Calculated properties

Crystal  Space group  System  measured  Method  Remark  Result
orthorhombic WAlO₄  Cmmm, #65  +1.5% biaxial strain in the (001) plane  unstrained WAlO4 (C2/m): volume 9.78 Å³/atom (diffraction)  r2SCAN  -  volume 10 Å³/atom
monoclinic HfZr₂TiTe₈  P2/m, #10  -  -  r2SCAN+D3(BJ)  -  density of states within about 0.4 eV of the Fermi level 0.325 states/eV per atom
cubic Ca₆Sc₂O  Fm3̄m, #225  -  -  AM05  -  density of states within about 0.2 eV of the Fermi level 1.869 states/eV per atom
tetragonal Nb₃Mo₂Cu  P4/mmm, #123  -  -  PBEsol  -  volume 16 Å³/atom
CuCNTe  P63mc  -  -  LDA  -  elastic Debye temperature 208.8 K
orthorhombic Mn₂Ru₂PdPt₅Ni₆  Fmm2, #42  -  -  PET-OMat-S (machine-learned potential)  without LO-TO splitting  highest zone-center phonon frequency 248 cm-1
orthorhombic CrFeIr₂  Pmmm, #47  +3% biaxial strain in the (001) plane, other dimensions held  -  TM  doubtful  density of states within about 0.2 eV of the Fermi level 0.981 states/eV per atom; mean Fermi velocity 3.280 10⁵ m/s; spin polarisation near the Fermi level -25.91 %; largest spin moment on one atom 2.794 μB
Pd2CoNi4  Imm2  -  -  HSE06  -  net magnetic moment 0.9 μB/atom
orthorhombic PtCo₅Al₆  Cmmm, #65  at 4 GPa  -  SOGGA  -  net magnetic moment 0.1 μB/atom
cubic Nb  Fd3̄m, #227  -  Nb (Im-3m): volume 18.07 Å³/atom (diffraction)  LDA  -  volume 18 Å³/atom
rhombohedral NiS₂  R3̄m, #166  -  -  HSE06+D3(BJ)  doubtful: it relaxed to a cell whose proportions differ from the given one's by over 8%  theoretical smallest direct gap 1.047 eV
In6O  R-3m  -  -  r2SCAN  without LO-TO splitting  highest zone-center phonon frequency 512 cm-1
tetragonal Pu₄LaCo₃  I4/mcm, #140  -  -  BEEF-vdW  doubtful  net magnetic moment 2.6 μB/atom
orthorhombic NbAg₂  Immm, #71  on the lattice of NbPt2  -  HISS  -  theoretical band gap 0.0 eV
tetragonal ZrHfSi  I4/mmm, #139  on the lattice of ZrTiSi  -  HSE06  -  theoretical band gap 0.0 eV
cubic CoLi₇  Fm3̄m, #225  -  -  HSE12  not the ground state  theoretical band gap 0.0 eV
tetragonal BaSrCaFeO₆  P4₂/mmc, #131  -  -  HSE06  doubtful: the run may have ended in a false, metastable or unconverged electronic or spin state  density of states within about 0.4 eV of the Fermi level 0.218 states/eV per atom; spin polarisation near the Fermi level -93.42 %
GeMg3O4  R-3m  -  -  WC  -  theoretical smallest direct gap 2.484 eV
orthorhombic Sr₂Cr₃O₅  Cmmm, #65  -  -  PET-OMat-S (machine-learned potential)  -  lowest optical phonon at the zone centre (negative if imaginary) 59.48 cm⁻¹
hexagonal TaTi₅  P6/mmm, #191  -  -  PBEsol  -  volume 17 Å³/atom
tetragonal Rb₂LiAuH₆  I4/mmm, #139  -  -  PET-MAD-S 1.6 (machine-learned potential)  -  volume 16 Å³/atom
orthorhombic TiPt₃Li₂  Cmmm, #65  -  -  r2SCAN  -  density 12.97 g/cm³; mean distance to the nearest neighbour 2.595 Å; lattice constant a 4.110 Å; lattice constant b 11.93 Å; lattice constant c 3.378 Å; mean distance from the Li site to its 12 nearest neighbours 2.705 Å
tetragonal Zr₂CoNiBi₂  P4̄m2, #115  -  -  vdW-DF3-opt2  -  volume 20 Å³/atom
SnS  P21/m  +1% biaxial strain in the (001) plane  unstrained SnS (Pnma): band gap 1.07 eV  rev-vdW-DF2  -  theoretical band gap 0.5 eV